First-principles data

When CaCoGe in Pnma (at 6 GPa) is calculated with PBEsol, the theoretical bandgap energy is 0.00 eV. We ran HSE06 on triclinic Co3RuNi4Si4 in P-1, no. 2 and found that its electronic DOS in a window of about ±0.4 eV centered on the Fermi energy is 0.494 states/eV per atom. When Ga3Al5PAs7 in Pm is calculated with PBEsol+D3(BJ), the theoretical direct band gap is 1.130 eV. We ran r2SCAN on trigonal Sn5Pb4Si3 in P3m1, no. 156 and found that its formation enthalpy is 0.25 eV per atom. We ran PBEsol on tetragonal Cr8Co in I4/mmm, no. 139 (uniaxial strain ∥ [100]: +2.4%) and found that its cell parameter along the c axis is 2.803 Å, its theoretical density is 7.808 g/cc, its mean NN distance is 2.425 Å, its minimum first-shell distance around Cr is 2.405 Å, its maximum first-shell bond length around chromium is 2.463 Å and its strain averaged over the two transverse directions is -0.664 %. We ran PBEsol on trigonal LiInPb2O6 in P-31m, no. 162 (in the LiGaPb2O6 lattice) and found that its theoretical bandgap energy is 0.19 eV. When cubic NbRhCu4 in F-43m, no. 216 is calculated with SevenNet-l3i5 (machine-learned potential), the K0 is 195 GPa. When tetragonal Ga8P7Sb in I-42m, no. 121 (+0.8% (001) biaxial strain) is calculated with TPSS, the average electron effective mass is 0.15 m_0. We ran PBEsol+DMFT on orthorhombic NbIrCo2 in Amm2, no. 38 (uniaxial strain ∥ [010]: -2%) and found that its largest long-lived d-shell local moment in the paramagnetic state is 0.319 μB, its maximum instantaneous local moment of a d shell is 1.724 μB and its quasi-particle mass in units of the bare band mass is 1.477. We ran r2SCAN on LaPt2Pb2 in P4/nmm (on the lattice of LaPt2Ge2) and found that its electronic DOS in a window of about ±0.2 eV centered on the Fermi energy is 0.463 states/eV per atom. We ran PBEsol on tetragonal HfMnRhFe in P-42m, no. 111 and found that its electronic DOS in a window of about ±0.4 eV centered on the Fermi energy is 0.806 states/eV per atom, its electron spin polarization in an energy window around EF is 43.84 %, its largest on-site spin moment is 3.238 μB and its energy difference ΔE with respect to the F-43m ordered configuration is 12.07 meV/atom. When monoclinic Cu4In3Bi in C2/m, no. 12 is calculated with r2SCAN, the formation enthalpy is 0.04 eV per atom. We ran PBEsol on tetragonal Rh2CoGe in I4/mmm, no. 139 (in the Rh2CoSn lattice) and found that its orbital moment of the most magnetic element is 0.130 μB. When Fe7Cr6 in R-3m is calculated with PET-OMat-S (machine-learned potential), the Voigt–Reuss–Hill shear modulus is 92.23 GPa, the Young's modulus E in the Hill approximation is 218.6 GPa, the single-crystal elastic constant C11 is 258.9 GPa, the single-crystal elastic constant C12 is 58.30 GPa, the single-crystal elastic constant C13 is 42.33 GPa and the single-crystal elastic constant C33 is 240.1 GPa. We ran r²SCAN+D3(BJ) on rhombohedral Sb8S9 in R-3m, no. 166 (uniaxial strain ∥ [1-100]: -0.8%) and found that its atomic volume is 25.1 Å3/atom. When K2GeI4 in I4/mmm is calculated with r2SCAN, the elastic Debye temperature θD is 129.1 K. We ran PBEsol on monoclinic Ba2CuAuAs2 in C2/m, no. 12 (sheared by +0.75% between the [010] and [100] axes) and found that its mean NN distance is 2.786 Å, its minimum first-shell distance around As is 2.442 Å and its maximum first-shell bond length around arsenic is 2.623 Å. When hexagonal GaBN2 in P-6m2, no. 187 (at 4 GPa) is calculated with TASK (remark: doubtful), the directional harmonic mean hole mass ⟨1/mh*⟩⁻¹ is 0.507 m_0. When trigonal AuCu5Sn6 in P-3m1, no. 164 is calculated with LDA, the formation enthalpy is -0.11 eV per atom. We ran PBEsol on hexagonal EuPt in P63/mmc, no. 194 and found that its lowest q = 0 optical phonon frequency ν_opt (minus sign if imaginary) is 86.37 cm⁻¹. Experimentally, unstrained MnGeO3 (R-3) has an ordered moment of 4.6 μB (for Mn, 4.2 K, time-of-flight neutron powder diffraction). We ran r2SCAN on ilmenite-type MnGeO3 in R-3, no. 148 (-0.5% (0001) biaxial strain) and found that its largest on-site spin moment is 4.503 μB, its elastic strain energy is 0.757 meV/atom and its mean in-plane stress σ∥ (positive = tensile) is -2.038 GPa. We ran CAM-B3LYP on rhombohedral C3H12AlN in R3m, no. 160 (in the C3H12GaN lattice) and found that its theoretical bandgap energy is 9.85 eV. When monoclinic Ca2Fe2Ge2N in C2/m, no. 12 is calculated with MACE-MPA-0 (machine-learned potential), the K0 is 63 GPa. When Sr6AlInO2 in Fm-3m is calculated with PBEsol, the atomic volume is 27.1 Å3/atom. Experiment gives NaMoF6 (Fm-3m) a volume of 17.19 Å³/atom (diffraction). We ran PBEsol on cubic NaMoF6 in Fm-3m, no. 225 and found that its atomic volume is 18.2 Å3/atom. We ran GFN1-xTB (tight binding) on orthorhombic SnGe2Si2 in Imm2, no. 44 (+4.5% strain along [100], no Poisson relaxation) and found that its elastic strain energy is 16.90 meV/atom and its uniaxial stress (+ tensile, − compressive) is 4.555 GPa. When Zr3AlC in Pm-3m (+1% biaxial strain in the (001) plane) is calculated with PBEsol, the atomic volume is 18.2 Å3/atom. When monoclinic Cd5Mg3S7Te in Cm, no. 8 is calculated with HSE06, the atomic volume is 25.5 Å3/atom. When monoclinic Y2FeCoGe4 in C2, no. 5 is calculated with HSE06, the electronic DOS in a window of about ±0.4 eV centered on the Fermi energy is 0.457 states/eV per atom. We ran optB88-vdW on rhombohedral MgTa2Pt4Zn in R-3m, no. 166 and found that its electronic DOS in a window of about ±0.2 eV centered on the Fermi energy is 0.661 states/eV per atom. When hexagonal RuB in P-6m2, no. 187 is calculated with SCAN, the theoretical bandgap energy is 0.00 eV. We ran SCAN on hexagonal Na3Ba3As2Bi in P-62m, no. 189 (at 1.5 GPa) and found that its average electron effective mass is 0.25 m_0.